How well do first-principles methods describe Ti3ZnC2 (P63/mmc)?

Lattice constant a
- calculated, r2SCAN meta-GGA: 3.064 Å
- experiment: 3.094 Å (powder XRD)

Lattice constant c
- calculated, r2SCAN meta-GGA: 18.51 Å
- experiment: 18.721 Å (powder XRD)